Computed values

alpha-silicon nitride (ε_biax = +1.5% in the (0001) plane) was studied in PET-OMat-S (machine-learned potential), where its strain energy per atom equals 6.668 meV/atom and its average in-plane stress (σxx + σyy)/2 (tensile > 0) equals 6.739 GPa.
Within GLLB-SC, ordered Sn0.1Si0.4Ge0.5 (space group #82) (+0.8% [001] uniaxial strain) is found to have a me* of 0.27 m0.
When MgPd (Pm-3m) is measured, the volume is 15.78 Å³/atom (diffraction). Within LDA, B2 MgPd is found to have a cell volume per atom of 15.1 Å^3/atom.
A two-dimensional structure of BiGaSe2Te (using the BiSbSe2Te cell parameters) was studied in HSE06@PBE, where its calculated band gap Eg equals 0.78 eV.
Ta3V7C6 (space group #189) was studied in GGA-PBE (remark: doubtful: it includes the strain energy of another functional's geometry), where its ΔEf equals -0.24 eV per atom.
Bi2SbTe3 (space group P3m1) was studied in PET-OMAD-S+D3(BJ) (machine-learned potential) (remark: without LO-TO splitting), where its highest phonon wavenumber at q = 0 (without LO–TO splitting) equals 161 cm⁻¹.
ordered In0.25Al0.75N (space group #156) was studied in r²SCAN (remark: doubtful: it includes the strain energy of another functional's geometry), where its ΔEf equals -1.13 eV per atom.
W2Mo2S7Se (space group #6) (-2.4% equibiaxial strain in (001), other strain components zero) was studied in vdW-DF2 (remark: doubtful), where its me* equals 0.71 m0.
HfSnC2 (space group #8) was studied in PET-OMAD-S+D3(BJ) (machine-learned potential), where its cell volume per atom equals 15.4 Å^3/atom.
Experimentally, unstrained NaH (Fm-3m) has a volume of 14.53 Å³/atom (diffraction). Within PET-OMAD-S (machine-learned potential), sodium hydride (NaH) (space group #225) (ε_biax = -2.25% in the (001) plane) is found to have a cell volume per atom of 13.3 Å^3/atom.
Y2ScInN4 (space group #119) (ε_biax = +4.5% in the (001) plane) was studied in GGA-PBE, where its lowest zone-centre optic mode frequency (negative when imaginary) equals -168.0 cm⁻¹.
Within GGA-PBE, TiV (space group #59) (using the TiTa cell parameters) (remark: doubtful) is found to have an average vF of 2.099 10⁵ m/s.
Within PW91, a two-dimensional structure of WReS2Se2 (remark: doubtful) is found to have a conduction band minimum below the vacuum level of 3.93 eV.
In the lab, CsCu2Cl3 (Cmcm) shows an optical gap of 4.33 eV (film, 90 K, optical absorption). Within r²SCAN, CsCu2Cl3 (space group Cmcm) (+0.8% biaxial strain in the (001) plane) is found to have a calculated band gap Eg of 2.30 eV.
Al3SbAs2 (space group #44) was studied in PET-OMat-S (machine-learned potential) (remark: without LO-TO splitting), where its highest phonon wavenumber at q = 0 (without LO–TO splitting) equals 343 cm⁻¹.
Within PET-OMat-S (machine-learned potential), LiCuZr4Sb6 (space group #121) (-2% [110] uniaxial strain) is found to have a cell volume per atom of 22.5 Å^3/atom.
In the lab, Ca2Pb (Pnma) shows a formation enthalpy of -215.6 kJ/mol. Within PET-OMat-S (machine-learned potential), dicalcium plumbide (Ca2Pb) (space group #225) is found to have a ΔEf of -0.52 eV per atom.
ordered Si0.25Ge0.75 (space group #115) (ε_biax = +2.4% in the (001) plane) was studied in GFN1-xTB (tight binding) (remark: without LO-TO splitting), where its highest phonon wavenumber at q = 0 (without LO–TO splitting) equals 303 cm⁻¹.
Within GGA-PBEsol, Mg5Zn2O7 (space group R-3m) (-1.5% uniaxial strain along [11-20]) is found to have a hole effective mass (harmonic mean over directions) of 1.099 m0, a strain energy per atom of 1.922 meV/atom and a stress along the uniaxial loading direction (positive for tension) of -4.361 GPa.
Within GGA-PBEsol, Na2WO4 (space group Fd-3m) (-4.5% uniaxial strain along [111]) (remark: doubtful) is found to have a hole effective mass (harmonic mean over directions) of 4.110 m0.
ordered Sn0.4Ge0.3Si0.3 (space group #44) (+1.5% [001] uniaxial strain) was studied in GGA-PBEsol, where its DOS within ~0.2 eV of EF equals 0.090 states/eV per atom.
A two-dimensional structure of iron selenide (FeSe) (isotropic in-plane strain of +1.5%) was studied in GGA-PBEsol (remark: doubtful), where its DOS within ~0.2 eV of EF equals 0.663 states/eV per atom.
Within GGA-PBEsol, lanthanum aluminate (LaAlO3) (space group #74) (+1% [001] uniaxial strain) is found to have a strain energy per atom of 0.984 meV/atom and a stress along the uniaxial loading direction (positive for tension) of 3.152 GPa.
Within GGA-PBEsol, MnPtAs (space group F-43m) is found to have a cell volume per atom of 17.3 Å^3/atom.
When TiAl3 (I4/mmm) is measured, the shear modulus is 93 GPa (tI8, polycrystal, average of single-crystal constants), the Young's modulus is 215 GPa, the C11 is 217.7 GPa (tetragonal, single crystal) and the C12 is 57.7 GPa (tetragonal, single crystal). D022 titanium trialuminide was studied in r²SCAN, where its DOS within ~0.2 eV of EF equals 0.408 states/eV per atom, its average vF equals 4.967 10⁵ m/s, its G_VRH equals 96.90 GPa, its aggregate Young's modulus Y (VRH) equals 227.2 GPa, its elastic tensor component C11 equals 209.4 GPa and its elastic tensor component C12 equals 92.05 GPa.
MgSnZn2O4 (space group #111) was studied in SevenNet-0 (machine-learned potential), where its lowest zone-centre optic mode frequency (negative when imaginary) equals 85.46 cm⁻¹.
Within PBE+U, Cs4FeO3 (space group #2) is found to have a ΔEf of -1.40 eV per atom.
Within GGA-PBE, Cd5HgTe6 (space group #156) is found to have a ΔEf of -0.40 eV per atom.
Within LDA, ZnHfSi2O7 (space group #5) (remark: doubtful: it includes the strain energy of another functional's geometry) is found to have a ΔEf of -3.10 eV per atom.
NaTlZn2F6 (space group #25) (at 5 GPa) was studied in GGA-PBEsol, where its cell volume per atom equals 12.7 Å^3/atom.
Within PBE+D3(BJ), InGaSeTe (space group P-3m1) (-1% biaxial strain in the (0001) plane) is found to have a lattice parameter a of 4.004 Å, a lattice constant c of 16.82 Å, a mass per unit volume of 5.562 g/cm3, a nearest-neighbor distance averaged over all atoms of 2.630 Å, a minimum distance from In to its nearest neighbors of 2.619 Å and a longest In bond length in the first coordination shell of 2.797 Å.
tetragonal SnTiO3 (space group P4mm) was studied in GGA-PBEsol, where its cell volume per atom equals 12.9 Å^3/atom.